Q: What does PBE give for MoCrN2 (P3m1, #156) (ordering with P3m1 symmetry, 19% of pairs unlike)?
A: The cell volume per atom is 9.1 A^3/atom.

Q: What does PBE give for rock-salt HfC (Fm-3m) (-1% biaxial strain in the (001) plane)?
A: The cell volume per atom is 12.4 A^3/atom.

Q: What does PBE give for Fe2Os4Nb9 (Cmm2, #35)?
A: The cell volume per atom is 16.3 A^3/atom.

Task: estimate the PBEsol result for CdCs2Se2O6 (R-3m, #166).
Answer: cell volume per atom 18.4 A^3/atom
Experiment gives it a volume of 18.52 Å³/atom (298 K, diffraction).